Q: What does PBEsol give for RbCrF3 (C2/m)?
A: The largest local spin magnetic moment μ_spin is 3.454 μB.

Task: estimate the HSE06 result for TlFeCl₆ (R3̄, No. 148) (spins up-up-down).
Answer: largest local spin magnetic moment μ_spin 4.071 μB and relative energy ΔE (FM start = 0) -7.585 meV per Fe atom

Q: What does r2SCAN give for KCdCrBr₆ (P312, No. 149) (-1% biaxial strain in the (0001) plane)?
A: The largest local spin magnetic moment μ_spin is 3.034 μB, the E_strain is 0.855 meV per atom and the half-trace of the in-plane stress tensor (compression negative) is -0.395 GPa.

Q: What does BLYP give for CsYMnCl₆ (P312, No. 149)?
A: The largest local spin magnetic moment μ_spin is 4.489 μB.

Task: estimate the HSE06 result for Mg₂ScMoO₆ (C2/m, No. 12).
Answer: largest local spin magnetic moment μ_spin 0.854 μB

Task: estimate the PBEsol result for Fe3N (P6322) (spins parallel).
Answer: largest local spin magnetic moment μ_spin 1.933 μB, average DOS within approximately ±0.4 eV of the Fermi level 0.915 states/eV per atom and spin polarisation in the vicinity of the Fermi level -36.60 %
As measured, Fe3N (P6322) has an ordered moment of 2.2 μB (powder, for Fe, 4.2 K, time-of-flight neutron diffraction).

Task: estimate the TASK result for ErSBr (Pmmn, No. 59).
Answer: largest local spin magnetic moment μ_spin 2.825 μB

Task: estimate the PBEsol+SOC result for CoAu₇Si₂ (I4/mmm, No. 139) (on the lattice of CoPt7Si2).
Answer: largest local spin magnetic moment μ_spin 1.632 μB and largest absolute orbital contribution to an atom's magnetic moment 0.083 μB

Task: estimate the TASK result for H₄Pb₂CuO₄Br₂ (P4mm, No. 99) (on the lattice of H4Pb2CuO4Cl2).
Answer: largest local spin magnetic moment μ_spin 0.663 μB

Q: What does PBEsol+U give for LaFeO3 (Imma)?
A: The largest local spin magnetic moment μ_spin is 4.262 μB.
In experiments on LaFeO3 (Pnma), the ordered moment is 3.77 μB (powder, for Fe, time-of-flight neutron diffraction).

Q: What does HSE06 give for SrCo₂O₃ (Cmmm, No. 65) (remark: doubtful)?
A: The largest local spin magnetic moment μ_spin is 0.935 μB.

Task: estimate the SCAN+rVV10 result for NaGdRuH₆ (F4̄3m, No. 216).
Answer: largest local spin magnetic moment μ_spin 6.882 μB

Task: estimate the HSE06 result for NiTiO3 (R32) (R32 order with 75% unlike pairs).
Answer: largest local spin magnetic moment μ_spin 1.705 μB
When NiTiO3 (trigonal, R-3) is measured, the ordered moment is 2.2 μB (for Ni, 4.2 K).

Q: What does TASK give for Ba₃NiO₄ (R3̄c, No. 167)?
A: The largest local spin magnetic moment μ_spin is 1.432 μB.

Task: estimate the PBEsol result for CuFeCoSnGe (Pmma, No. 51) (spins 90° spiral).
Answer: largest local spin magnetic moment μ_spin 1.294 μB and average DOS within approximately ±0.4 eV of the Fermi level 0.737 states/eV per atom

Task: estimate the r2SCAN result for Cr₃Zn₃O₈ (R3̄m, No. 166) (spins up-up-down).
Answer: largest local spin magnetic moment μ_spin 2.238 μB and ΔE relative to the FM-initialised state 39.83 meV per Cr atom

Task: estimate the PBEsol+SOC result for ScCoF₆ (R3̄, No. 148).
Answer: largest local spin magnetic moment μ_spin 3.110 μB and largest absolute orbital contribution to an atom's magnetic moment 0.258 μB

Task: estimate the mBEEF result for BaVS₃ (Pm3̄m, No. 221) (at 2 GPa) (remark: doubtful).
Answer: largest local spin magnetic moment μ_spin 1.343 μB

Task: estimate the PBEsol result for CaMn₂O₃ (Immm, No. 71).
Answer: largest local spin magnetic moment μ_spin 4.373 μB

Q: What does r2SCAN give for H4CrNBr3 (P63)?
A: The largest local spin magnetic moment μ_spin is 3.801 μB.

Task: estimate the rev-vdW-DF2 result for InFeI₃ (C2/m, No. 12).
Answer: largest local spin magnetic moment μ_spin 3.251 μB

Q: What does HSE06+D3(BJ) give for C₁₂H₁₁Cl₃CoN₆ (P1̄, No. 2)?
A: The largest local spin magnetic moment μ_spin is 2.632 μB.

Q: What does PBEsol give for HMnOBr (Cmc2₁, No. 36)?
A: The largest local spin magnetic moment μ_spin is 4.408 μB.

Q: What does HSE06 give for Sr₂RuMnO₆ (I4/m, No. 87) (remark: not the ground state)?
A: The largest local spin magnetic moment μ_spin is 3.269 μB.